Calculated properties

* Se (C2/m): PET-OMat-S+D3(BJ) (machine-learned potential) (remark: without LO-TO splitting) highest Γ-point phonon frequency 364 1/cm; vs experiment: Se (trigonal, P3121): highest zone-centre phonon = 233 cm⁻¹ (vibrational spectroscopy)